Simulation summary

Formula, Symmetry, System, Method, Remark, Conduction-band effective mass [m0], measured
Ga2B2N3As, No. 25, -, rVV10, -, 0.35, -
ordered PbZr0.5Ti0.5O3, No. 38, -, GGA-PBE, doubtful, 0.52, -
GaAl6P7, No. 160, -, GGA-PBE, -, 0.35, -
defect chalcopyrite cadmium gallium selenide, -, -1.5% biaxial strain in the (001) plane, GGA-PBE, -, 0.14, "unstrained CdGa2Se4 (I-4): electron mass = 0.14 m_e (single crystal, 13 K, analysis of measured exciton spectra)"
platinum diselenide, -, atomically thin sheet, GFN1-xTB (tight binding), -, 0.44, -
KAgO, No. 139, -, PBE+D3(BJ), -, 0.59, -
YSc4InN6, No. 8, -, GGA-PBEsol, doubtful, 0.40, -
zirconium tetrabromide, No. 13, -1.5% biaxial strain in the (001) plane, r2SCAN+D3(BJ), "doubtful: the k-points may have missed a band edge, or a crossing of bands", 3.01, -
Ga2AlN3, P3m1, -0.75% biaxial strain in the (0001) plane, GGA-PBEsol, -, 0.23, -
ordered PbHf0.5Zr0.5O3, No. 123, on the lattice of Pb2HfTiO6, GGA-PBE, -, 0.26, -
BaPb2Ti3O9, No. 65, -, r²SCAN, doubtful, 0.69, -
ordered SrHf0.5Zr0.5O3, No. 127, -, GGA-PBEsol, -, 0.67, -